Calculated properties

Crystal  Symmetry  System  experimental value  Method  Remark  Result
C15b MgCu4Sn  -  substitutional lead impurity at the tin site, site fraction 1/4  -  r2SCAN  -  substitutional energy 0.6 eV
Hf2Zr2VS10  C2/m, No. 12  substitutional gallium impurity at the zirconium site, site fraction 1/4  -  r2SCAN+D3(BJ)  -  substitutional energy 4.3 eV
PtCu  Pmc21, No. 26  substitutional palladium impurity at the platinum site (next to 9 Cu and 3 Pt), site fraction 1/12  -  r2SCAN  -  substitutional energy 0.1 eV
corundum-type indium(III) sulfide(11-20) slab  -  6.6 Å thick film  bulk In2S3 (β, I41/amd): smallest direct gap 2.03 eV (300 K, optical)  LDA  -  calculated minimum direct energy gap 0.807 eV
ordered In0.6Al0.4P(010) slab  Cm, No. 8  6.1 Å thick film  In0.6Al0.4P (alloy, P63mc): band gap 2.23 eV (nanostructure, 300 K, photoluminescence)  HSEsol  -  calculated electronic band gap 1.3 eV
NaSnF2Cl  P21/m, No. 11  -  -  HSE06  -  calculated electronic band gap 4.5 eV
SrCa2Au  P4mm, No. 99  neutral strontium-on-calcium antisite defect (next to 4 Au, 8 Ca and 1 Sr), 32 atoms/cell  -  PBEsol  -  electronic density of states near the Fermi level (within about 0.4 eV) 0.877 states/eV per atom
Ca2Pd4InSn(10-10) slab  P-3m1, No. 164  3.9 Å thick film  -  HSE06  doubtful: it includes the strain energy of another functional's geometry  surface energy per unit area 1.2 J m⁻²
Pd3CuAu4  Cmmm, No. 65  -  -  PET-OMAD-S (machine-learned potential)  -  volume 15 Å³/atom
CoNiCu2  R3m  -  -  r2SCAN  -  volume 11 Å³/atom
FrPbF3  R3c, No. 161  substitutional gallium impurity at the lead site, site fraction 1/6  -  r2SCAN  -  lattice constant a 6.738 Å; length of lattice vector c 16.50 Å; avg. dopant–NN distance (6 neighbors) 2.103 Å; ΔV_atom/V_atom -4.595 %
ordered Hf0.5Ti0.5N  P63/mmc, No. 194  neutral titanium vacancy, 32 atoms/cell  -  r2SCAN+SOC  -  electronic density of states near the Fermi level (within about 0.4 eV) 0.200 states/eV per atom
NiAu3  C2/m, No. 12  substitutional manganese impurity at the nickel site, site fraction 1/8  -  optB88-vdW  -  electronic density of states near the Fermi level (within about 0.4 eV) 0.681 states/eV per atom; spin polarization around the Fermi energy -5.37 %; net magnetic moment of the simulation cell (spin only) 4.349 Bohr magnetons; maximum site-projected spin moment 4.014 Bohr magnetons
GeSiC3  R-3m, No. 166  substitutional aluminum impurity at the silicon site, site fraction 1/8  -  HSE06  -  calculated largest energy gap near the Fermi level 0.846 eV; calculated E_LUMO − E_HOMO 0.000 eV
CoPtNiAl  R3m, No. 160  -  -  PBEsol  -  volume 13 Å³/atom
Sr2ScTiO6  C2/m, No. 12  neutral oxygen vacancy (4-fold site), pure-element reservoirs, 30-atom supercell  -  r2SCAN  -  formation energy -0.4 eV
Ti2TaNi2Al5  P4/mbm  -  -  PBEsol  -  electronic density of states near the Fermi level (within about 0.4 eV) 0.636 states/eV per atom
Hg2ZnSTe2  I-4m2, No. 119  substitutional selenium impurity at the sulfur site, site fraction 1/5  -  LDA  doubtful: it includes the strain energy of another functional's geometry  substitutional energy 0.1 eV
Rb2CaZn2Se4(010) slab  C2/m, No. 12  6.2 Å thick film  -  r2SCAN  -  ionization energy 3.6 eV
ZrAgAl(11-20) slab  P63/mmc, No. 194  4.5 Å thick film  -  EAM (force field)  -  surface energy per unit area 1.1 J m⁻²
TlCr5S8  C2/m  neutral Cr vacancy (site 2 of 3), 28-atom cell  -  LDA  not the ground state  net magnetic moment of the simulation cell (spin only) 24 Bohr magnetons; maximum site-projected spin moment 3.128 Bohr magnetons
sodium metathioborate  R-3c, No. 167  substitutional arsenic impurity at the sulfur site (2-fold site), site fraction 1/24  -  LDA  doubtful: it includes the strain energy of another functional's geometry  substitutional energy 3.0 eV
SnSi4C  Cm, No. 8  neutral carbon vacancy (next to 4 Si), 36 atoms/cell  -  LDA  -  electronic density of states near the Fermi level (within about 0.4 eV) 0.207 states/eV per atom
Y3TaO7  Cmcm  -  -  LDA  -  calculated largest energy gap near the Fermi level 3.475 eV; calculated E_LUMO − E_HOMO 3.475 eV